Simulation summary

Calculations on MnIrCoAl (P4/nmm) with PET-OMat-S (machine-learned potential) (remark: without LO-TO splitting) yield a top zone-centre optical mode of 354 cm-1.

With r²SCAN+D3(BJ), we obtain for PbZn2O3 (Immm) (5 GPa) a mh* (harmonic average over directions) of 0.819 m0.

With SevenNet-0 (machine-learned potential), we obtain for brownmillerite Sr2In2O5 (Ima2) (-1.5% [010] uniaxial strain) a volume per atom of 16.1 A^3/atom. As measured, unstrained Sr2In2O5 (Ima2) has a volume of 15.46 Å³/atom (diffraction).

Calculations on AuCuIn2Bi4 (P3m1) (biaxially strained by +0.5% in the (0001) plane) with DFT-LDA yield a density of states N(E) averaged over approximately EF ± 0.2 eV of 0.499 states/eV per atom.